Calculated properties

Q: What does LDA give for BiSbAs2O8 (Pm) (+3% uniaxial strain along [001])?
A: The calculated Eg is 2.98 eV.

Task: estimate the GLLB-SC result for SnGeO4 (Pmn2_1).
Answer: calculated Eg 2.46 eV

Q: What does LDA give for WMo2 (P-3m1) (under biaxial strain of +3.6% in the (0001) plane, other dimensions fixed)?
A: The calculated Eg is 0.00 eV.

Task: estimate the AM05 result for In4GaN5 (R-3m).
Answer: calculated Eg 0.34 eV
Experimentally, Ga0.2In0.8N (alloy, P63mc) has a band gap of 0.98 eV (film, 10 K, photoluminescence).

Task: estimate the PBE result for mitrofanovite Pt3Te4 (R-3m).
Answer: calculated Eg 0.00 eV
As measured, Pt3Te4 (R-3m) has a band gap of 0 eV (trigonal layered mitrofanovite, metallic, no gap).

Task: estimate the PBE0@PBE result for zinc-blende HfC (F-43m) (remark: doubtful: the step to a band edge, which was taken from another method's bands, may not hold here).
Answer: calculated Eg 1.69 eV

Q: What does PBEsol give for thorium monoantimonide (ThSb) (Pm-3m)?
A: The calculated Eg is 0.00 eV.

Q: What does PBE give for yttrium orthotantalate (YTaO4) (P-4m2) (pressure: 1.5 GPa)?
A: The calculated Eg is 2.38 eV.
Experiment gives YTaO4 (P2/c) an optical gap of 5.1 eV (at an unstated temperature, from absorption and luminescence, on a powder).

Q: What does PBE+D3(BJ) give for SnGeGaSb3Se8 (Pm)?
A: The calculated Eg is 0.00 eV.

Task: estimate the PBE result for YSc2GaN4 (C2/m).
Answer: calculated Eg 0.47 eV

Task: estimate the PBE result for RbNaHI (P4mm).
Answer: calculated Eg 3.28 eV

Q: What does PBE give for ZrMoS5 (I4mm) (at 4 GPa)?
A: The calculated Eg is 0.00 eV.

Task: estimate the LDA result for CuAl2-type CrSb2 (I4/mcm) (spins alternating (100) planes).
Answer: calculated Eg 0.00 eV
As measured, CrSb2 (marcasite/loellingite type, Pnnm) has a band gap of 0.16 eV (300 to 550 K, thermal gap, from slope Eg/2kT, resistivity vs temperature).

Q: What does PBE give for In4PAs2Sb (P3m1) (P3m1 chemical order, 10% hetero-pairs)?
A: The calculated Eg is 0.00 eV.

Task: estimate the r²SCAN result for Ge2BiSbTe5 (Cm) (under biaxial strain of -2.25% in the (001) plane, other dimensions fixed).
Answer: calculated Eg 0.22 eV

Q: What does GW (G0W0 from PBE) give for cubic strontium titanium trioxide (Pm-3m)?
A: The calculated Eg is 3.37 eV.
In the lab, it shows a band gap of 3.25 eV (perovskite, indirect).